| formula | symmetry | method | volume [Å³ per atom] | experiment |
|---|---|---|---|---|
| Ta2Ba4O9 | P63/m, no. 176 | r²SCAN | 18 | volume 17.83 Å³/atom (diffraction) |